PBEsol gives VHf₂Sc in Pmm2, #25 (remark: doubtful: it includes the strain energy of another functional's geometry) a heat of formation of 0.22 eV atom⁻¹.

LDA predicts that rhombohedral graphite (C) in R-3m (started as C2/m) has a single-crystal elastic constant C44 of 6.16 GPa, a total energy with respect to the R3̄m structure (form 1) of 0.000 meV/atom and a ν_H of 0.212. When C (cubic, Fd-3m) is measured, the Poisson's ratio is 0.0704 (298 K, quasi-isotropic).

PET-OMat-S (machine-learned potential) gives AlZrCSi in R3m, #160 a volume per atom of 14.8 A^3/atom.

PBE gives AlBN2 in R3m (+2% biaxial strain in the (0001) plane, other dimensions held) an electron effective mass m* of 0.43 m_e.

AM05 predicts that AgYCs₂F₆ in Fm3̄m, #225 has a calculated lowest direct bandgap of 3.583 eV.

r2SCAN gives Al₄CuRh in Cmmm, #65 a density of states within about 0.2 eV of the Fermi energy of 0.363 states/eV per atom.

PBEsol gives Ca3P4 in Fdd2 a hole effective mass (harmonic mean over directions) of 1.149 m_e.

PBE gives AlLuO₃ in C2/m, #12 an average distance from the Lu site to its 6 nearest neighbors of 2.226 Å.

rev-vdW-DF2 gives a 2D slab of ZrS₂ an ionization potential of 6.60 eV.

optB88-vdW gives c-Na₃PS₄ a volume per atom of 21.2 A^3/atom. Experimentally, Na3PS4 (P-421c) has a volume of 21.44 Å³/atom (300 K, diffraction).

LDA predicts that Zn4SnGeSi2N8 in P1 has a calculated lowest direct bandgap of 2.008 eV.

PBEsol predicts that a 2D slab of Nb₃Se₂S₄ (remark: doubtful: it includes the strain energy of another functional's geometry) has a heat of formation of -1.03 eV atom⁻¹.

rev-vdW-DF2 gives Ge₄SSe₂Te in Pm, #6 a calculated band gap of 0.63 eV.

r2SCAN gives BiAgI₄ in Imma, #74 an electron effective mass m* of 0.40 m_e.

PBE gives CoRh in R3̄m, #166 a density of states within about 0.4 eV of the Fermi energy of 1.433 states/eV per atom, a spin polarization near the Fermi level of -28.54 % and a maximum local spin moment of 1.866 μB.

PBE gives FeB4 in Pnnm (-1.5% biaxial strain in the (010) plane) a density of states within about 0.2 eV of the Fermi energy of 0.304 states/eV per atom.

GFN1-xTB (tight binding) predicts that GeSi₇ in P3m1, #156 has a volume per atom of 22.3 A^3/atom.

vdW-DF-cx gives CdSn2SSe2 in P3m1 a heat of formation of -0.59 eV atom⁻¹.

PBE0@PBE predicts that SnSi₃O₈ in C2, #5 (at 9 GPa) has a calculated lowest direct bandgap of 5.915 eV.

PBE predicts that SnTiSr₂O₆ in I4/m, #87 (at 8 GPa) has a volume per atom of 12.4 A^3/atom.

PET-OMat-S (machine-learned potential) predicts that MoTiZrN₃ in P3m1, #156 has a volume per atom of 10.6 A^3/atom.

PBE predicts that InAgAu₃ in P3m1, #156 ((0001) plane strained biaxially by -1%) has a density of states within about 0.2 eV of the Fermi energy of 0.325 states/eV per atom.

r2SCAN gives MoTaN in P4/nmm, #129 ((110) plane strained biaxially by -0.75%) a volume per atom of 12.3 A^3/atom. Measurements on unstrained MoTaN (P4/nmm) find a volume of 12.34 Å³/atom (diffraction).

PBE predicts that GaIn₃O₆ in R3, #146 has a calculated band gap of 1.33 eV.

HSE06@PBE gives a 2D slab of MoWTe₄ (-0.75% in-plane uniaxial strain perpendicular to the shortest lattice vector) a calculated band gap of 1.65 eV.

LDA predicts that NbTaLiKO₆ in R3, #146 (remark: doubtful: it includes the strain energy of another functional's geometry) has a heat of formation of -2.96 eV atom⁻¹.

SevenNet-l3i5 (machine-learned potential) gives YCaNa₃Se₄ in P4̄3m, #215 a G_VRH of 11.34 GPa, a Young's modulus (Voigt–Reuss–Hill average) of 30.40 GPa, a single-crystal elastic constant C11 of 46.24 GPa, a single-crystal elastic constant C12 of 24.34 GPa, a single-crystal elastic constant C44 of 11.61 GPa and a ν_H of 0.340.

MACE-MPA-0 (machine-learned potential) predicts that NbVLiNaS₆ in R3, #146 (remark: without LO-TO splitting) has a highest-frequency Γ mode without LO–TO splitting of 388 cm^-1.

HSE06@PBE gives La₂O₂Se in P3̄m1, #164 (ε_[0001] = +2%, uniaxial) a calculated band gap of 3.56 eV.

PBE0@PBE predicts that Al₃GaAs₄ in Cc, #9 has a calculated lowest direct bandgap of 2.706 eV. When Ga0.25Al0.75As (alloy, F-43m) is measured, the smallest direct gap is 2.42 eV (300 K, Schottky barrier photoresponse).

PBE gives WTi in Cmmm, #65 (+3.6% [001] uniaxial strain, lateral dimensions fixed) (remark: without LO-TO splitting) a highest-frequency Γ mode without LO–TO splitting of 209 cm^-1.

LDA gives GaYCaO₄ in I4mm, #107 (remark: doubtful: it includes the strain energy of another functional's geometry) a heat of formation of -3.05 eV atom⁻¹.